* Ga2AlAs3 (No. 156), Fe(Ga) (site 1 of 2), sublattice concentration 1/8: DFT (PBE) (remark: doubtful: the moment doesn't fit the electron count, so bands are partly filled on this k-mesh) net spin magnetisation per cell 3.286 Bohr magnetons, largest single-site spin moment (m_max) 2.801 Bohr magnetons
* Pt3PdGeSi3 (No. 6), Al(Si) (next to 1 Pd, 5 Pt and 2 Si), sublattice concentration 1/12: SevenNet-0 (machine-learned potential) energy of substitution -0.84 eV
* 2H-molybdenum(IV) telluride, neutral Te(i), supercell of 24 atoms, under molybdenum-rich conditions: rev-vdW-DF2 (remark: doubtful) E_form 4.26 eV
* WMo (No. 67), (010) slab, 8.9 Å thick film: DFT (LDA) work function 4.98 eV
* Al5PAs4 (No. 82), (100) slab, 8.9 Å thick film: HSE06@PBE calculated band gap Eg 0.45 eV
* η2-AlCu (No. 12): DFT (PBE) unit cell dimension a 12.11 Å, cell length b 4.101 Å, unit-cell edge length c 6.927 Å, ρ 5.318 g cm⁻³, mean NN distance 2.474 Å, angle β between the conventional lattice vectors a and c 124.7 degrees [experiment: density 5.31 g/cm³ (η)]
* InBP2 (No. 160), Pb(In), sublattice concentration 1/7: DFT (PBEsol) DOS within ~0.4 eV of EF 0.212 states/eV per atom
* B19 MgCd, (110) slab, 8.2 Å thick film: DFT (r2SCAN) (remark: doubtful: it includes the strain energy of another functional's geometry) specific surface energy 0.60 J m⁻²
* Co2FeSi (Fm-3m), Ru substituting for Fe, 1 in 8: DFT (r2SCAN) (remark: doubtful) DOS within ~0.4 eV of EF 0.314 states/eV per atom, spin polarization near the Fermi level -7.46 %
* 2H graphite (carbon), ultrathin sheet, N = 3 layers: DFT (LDA) (remark: doubtful) work function 4.45 eV [experiment: C (graphene monolayer, P63/mmc): work function 4.4 eV (monolayer, UPS)]
* Hf3Zr2 (No. 12), (001) slab, 14.5 Å thick film: DFT (PBE) DOS within ~0.2 eV of EF 1.335 states/eV per atom
* hexagonal Na3Sb (P63/mmc), (0001) surface, 19.1 Å film: DFT (r2SCAN) electron affinity (EA) 1.87 eV [experiment: Na3Sb (hexagonal, P63/mmc): electron affinity 2.5 eV (n-type)]